Simulation summary

Al3InP4 (space group P-43m), +0.5% uniaxial strain along [001]
functional: DFT-PBEsol
calculated density: 3.068 g/cm^3
avg. NN distance r_NN: 2.398 Å
smallest first-neighbour distance of aluminum: 2.381 Å
maximum distance from Al to its first-shell neighbors: 2.381 Å
avg. transverse strain ε_T: -0.173 %

LaPtGe (space group I41md)
functional: DFT-r2SCAN
calculated density: 9.770 g/cm^3
avg. NN distance r_NN: 2.745 Å
a-axis length: 4.290 Å
lattice constant c: 15.02 Å
⟨d⟩ from the Pt site to its 3 NNs: 2.490 Å
expt.: a = 4.266, c = 14.965 Å (tetragonal LaPtSi-type, ordered ternary variant of alpha-ThSi2, 300 K, powder XRD)

Nb2CO (space group P3m1)
functional: DFT-PBE
calculated density: 6.432 g/cm^3
avg. NN distance r_NN: 2.024 Å
a-axis length: 3.243 Å
lattice constant c: 6.061 Å
⟨d⟩ from the O site to its 4 NNs: 2.190 Å

V2NiSi6 (space group Immm)
functional: DFT-PBEsol
calculated density: 4.338 g/cm^3
avg. NN distance r_NN: 2.382 Å
a-axis length: 3.443 Å
unit cell dimension b: 6.878 Å
lattice constant c: 10.64 Å
⟨d⟩ from the V site to its 8 NNs: 2.514 Å

MnFeIrNi5 (space group Pmm2)
functional: DFT-PBEsol
calculated density: 11.04 g/cm^3
avg. NN distance r_NN: 2.473 Å
a-axis length: 3.548 Å
unit cell dimension b: 3.592 Å
lattice constant c: 7.039 Å
⟨d⟩ from the Ir site to its 12 NNs: 2.537 Å

ordered Ge0.875Sn0.125 (space group Cm)
functional: DFT-PBEsol
calculated density: 5.375 g/cm^3
avg. NN distance r_NN: 2.479 Å
a-axis length: 15.19 Å
unit cell dimension b: 4.075 Å
lattice constant c: 7.067 Å
∠(a, c) of the conventional cell: 117.6 degrees

L12 TiAl3 (space group Pm-3m)
functional: DFT-PBEsol
calculated density: 3.475 g/cm^3
avg. NN distance r_NN: 2.792 Å
a-axis length: 3.948 Å
min. NN distance for Al: 2.792 Å
expt.: a = 4.001 Å (metastable L1_2, AuCu3 type, made by mechanical alloying); TiAl3 (I4/mmm): density 3.4 g/cm³

WZrS2Te2 (space group P-6m2)
functional: PBE+D3(BJ)
calculated density: 7.653 g/cm^3
avg. NN distance r_NN: 2.690 Å
a-axis length: 3.282 Å
lattice constant c: 13.83 Å
⟨d⟩ from the Zr site to its 6 NNs: 2.943 Å

HfPtSe4 (space group P2/m)
functional: PBE+D3(BJ)
calculated density: 8.522 g/cm^3
avg. NN distance r_NN: 2.575 Å
a-axis length: 5.881 Å
unit cell dimension b: 3.740 Å
lattice constant c: 6.112 Å
∠(a, c) of the conventional cell: 92.17 degrees

InLi7O4 (space group C2/m)
functional: DFT-PBE
calculated density: 2.385 g/cm^3
avg. NN distance r_NN: 1.866 Å
a-axis length: 7.063 Å
unit cell dimension b: 5.979 Å
lattice constant c: 7.497 Å
∠(a, c) of the conventional cell: 90.62 degrees

ordered In0.5Ga0.5Bi (space group R-3m)
functional: DFT-r2SCAN
calculated density: 8.817 g/cm^3
avg. NN distance r_NN: 3.007 Å
a-axis length: 4.276 Å
lattice constant c: 21.50 Å
⟨d⟩ from the Bi site to its 6 NNs: 3.053 Å

InAuO (space group P4222)
functional: DFT-r2SCAN
calculated density: 8.771 g/cm^3
avg. NN distance r_NN: 2.124 Å
a-axis length: 7.379 Å
lattice constant c: 4.559 Å

NbP (space group Fm-3m)
functional: DFT-PBE
calculated density: 6.316 g/cm^3
avg. NN distance r_NN: 2.535 Å
a-axis length: 5.069 Å
⟨d⟩ from the P site to its 6 NNs: 2.535 Å
expt.: NbP (tetragonal, I41md): density 6.54 g/cm³ (theoretical density)

PbBeSSe (space group R3m)
functional: DFT-PBEsol
calculated density: 5.633 g/cm^3
avg. NN distance r_NN: 2.409 Å
a-axis length: 3.620 Å
lattice constant c: 25.50 Å
⟨d⟩ from the Be site to its 6 NNs: 2.857 Å

RhP4 (space group Immm)
functional: PBE+D3(BJ)
calculated density: 5.142 g/cm^3
avg. NN distance r_NN: 2.338 Å
a-axis length: 3.117 Å
unit cell dimension b: 4.828 Å
lattice constant c: 9.733 Å
⟨d⟩ from the Rh site to its 8 NNs: 2.510 Å

NbC (space group P-6m2)
functional: DFT-PBEsol
calculated density: 7.709 g/cm^3
avg. NN distance r_NN: 2.255 Å
a-axis length: 3.023 Å
lattice constant c: 2.856 Å
⟨d⟩ from the C site to its 6 NNs: 2.255 Å
expt.: NbC (cubic, Fm-3m): density 7.82 g/cm³ (298 K)